| compound | symmetry | case | measured | functional | remark | result |
|---|---|---|---|---|---|---|
| TiGeO4 | F-43m | - | - | MACE-MPA-0+D3(BJ) (machine-learned potential) | - | atomic volume 22.9 Å³ per atom |
| wurtzite carborundum | - | hexagonal wurtzite as starting point | SiC (phase not stated): formation enthalpy -65.3 kJ/mol (298 K) | PBE+D3(BJ) | doubtful: it includes the strain energy of another functional's geometry | enthalpy of formation -0.31 eV/atom |
| rhombohedral In₈TeSSe₆ | R3m | (0001) biaxial strain, ε = -3% | - | r2SCAN+D3(BJ) | - | calculated bandgap 1.27 eV |
| trigonal PdNi | P3̄m1 | -2.25% [11̄00] uniaxial strain, lateral dimensions fixed | - | PET-OMat-S (machine-learned potential) | - | ΔE vs. the undeformed cell 5.743 meV atom⁻¹; σ_uniaxial (tensile > 0) -6.347 GPa |
| 2H-WTe2 | P63/mmc | - | - | DFT-PBE | - | calculated minimum direct band gap 1.012 eV |
| PtFeCo | I4mm | - | - | vdW-DF | - | DOS near E_F (about ±0.2 eV) 0.867 states/eV per atom; mean Fermi velocity ⟨v_F⟩ 3.371 10⁵ m/s; spin polarization around the Fermi energy -58.67 %; maximum local spin moment 2.821 μ_B |
| Lu | P63/mmc | - | volume 29.69 Å³/atom (diffraction) | DFT-PBE | - | atomic volume 29.2 Å³ per atom |
| trigonal InB₃N₃As | P3m1 | - | - | GFN1-xTB (tight binding) | - | atomic volume 13.0 Å³ per atom |
| cubic perovskite VSrO₃ | - | (110) biaxial strain, ε = -1.5% | - | PET-OMat-S (machine-learned potential) | - | ΔE vs. the undeformed cell 5.177 meV atom⁻¹; ⟨σ_∥⟩ (tension positive) -4.756 GPa |
| HfMo2N3 | P-3m1 | - | - | DFT (LDA) | - | DOS near E_F (about ±0.2 eV) 0.503 states/eV per atom |
| cubic BiFeSrBaO₆ | F4̄3m | - | - | DFT-PBEsol | not the ground state | atomic volume 13.7 Å³ per atom |
| monoclinic PdNiSi₂ | P2₁ | 12 GPa | - | r2SCAN+rVV10 | - | DOS at the Fermi level 0.220 states/eV per atom |
| trigonal Sn₃ZrS₈ | P3̄m1 | in the unit cell of ZrSn₃Se₈ | - | r2SCAN+rVV10 | - | calculated minimum direct band gap 1.228 eV |
| orthorhombic AlScZnO₄ | Imma | - | - | DFT-PBEsol | - | compression modulus 175 GPa |
| rhombohedral Zn₄MgO₅ | R3̄m | - | - | MACE-MPA-0 (machine-learned potential) | - | elastic modulus C44 58.95 GPa; Poisson's ratio (Hill) 0.323; longitudinal acoustic velocity (polycrystalline average) 6.656 km/s; speed of sound (shear waves, polycrystal) 3.402 km/s; θ_D^el 525.3 K |
| rhombohedral CrNaSe₂ | R3̄m | +3% biaxial (0001) strain at constant perpendicular cell length | unstrained CrNaSe2 (R-3m): saturation moment per atom 0.75 μB (single crystal, in a saturating field, 2 K, SQUID magnetometry) | PW91 | - | net spin moment 0.75 μB per atom |
| hexagonal SnTi₂ | P6₃/mmc | 7.5 GPa | - | DFT-PBEsol | - | (V − V_0)/V_0 -5.140 % |
| rhombohedral Zr₄C₃N | R3̄m | (0001) biaxial strain, ε = -0.75% | - | vdW-DF2 | - | calculated bandgap 0.00 eV |
| tetragonal SnZrSr₂O₆ | P4/mcc | - | - | DFT-PBE | doubtful | hole effective mass (harmonic mean over directions) 2.337 mₑ |
| L12 TiPd3 | Pm-3m | - | TiPd3 (P63/mmc): formation enthalpy -260 kJ/mol | SevenNet-l3i5 (machine-learned potential) | - | enthalpy of formation -0.64 eV/atom |
| tetragonal lead zirconate titanate 50/50 | P4mm | (001) biaxial strain, ε = -2% | - | DFT-PBE | - | atomic volume 14.6 Å³ per atom |
| hexagonal HfCdRb₂Se₄ | P6̄m2 | - | - | DFT-PBE | - | atomic volume 36.0 Å³ per atom |
| monoclinic Ti₃HfO₈ | C2/m | uniaxial [001] strain of -0.8% | - | HSE06+D3(BJ)-ATM | - | calculated bandgap 3.43 eV |
| orthorhombic Bi₂ScNaSb₂ | Amm2 | - | - | DFT-PBE | - | calculated bandgap 0.00 eV |
| cubic LiCs₂SbI₆ | Fm3̄m | 1.5 GPa | - | DFT-PBEsol | without LO-TO splitting | highest phonon wavenumber at q = 0 (without LO–TO splitting) 251 cm-1 |
| monoclinic Al₂GaBN₄ | Cm | - | - | optB88-vdW | - | calculated bandgap 3.05 eV |
| rhombohedral InB₆P₂Sb₅ | R3m | - | - | DFT-PBEsol | - | crystallographic density D_x 5.607 g/cm³; average nearest-neighbor distance 2.186 Å; a-axis lattice constant 3.491 Å; lattice parameter c 71.57 Å; ⟨d_NN⟩ (B site, 4-fold coordination) 2.164 Å |
| magnetite (triiron tetraoxide) | Fd3̄m | - | ordered moment 3.7 μB (powder, for Fe, 298 K, B (octahedral) site, room temperature uncertain) | DFT-r2SCAN | not the ground state | DOS near E_F (about ±0.4 eV) 0.446 states/eV per atom; spin polarization around the Fermi energy -99.79 %; maximum local spin moment 4.041 μ_B |
| hexagonal MoPI | P6̄m2 | - | - | rev-vdW-DF2 | - | atomic volume 24.4 Å³ per atom |
| Cs2Pt3S2Se2 | Fmm2 | -3% uniaxial strain along [100] | - | DFT-PBEsol | doubtful | electron effective mass 1.03 mₑ |
| cubic AgBa₂Sb | Fm3̄m | (001) biaxial strain, ε = +3% | - | PBE+D3 | doubtful: the gap is so narrow that the bands may be crossed or inverted | calculated minimum direct band gap 0.559 eV |
| orthorhombic AlBP₂ | Amm2 | - | - | PBE+D3(BJ) | - | crystallographic density D_x 2.293 g/cm³; average nearest-neighbor distance 1.989 Å; a-axis lattice constant 6.551 Å; b-axis lattice constant 3.467 Å; lattice parameter c 19.08 Å; average distance from the P site to its first coordination shell 1.985 Å |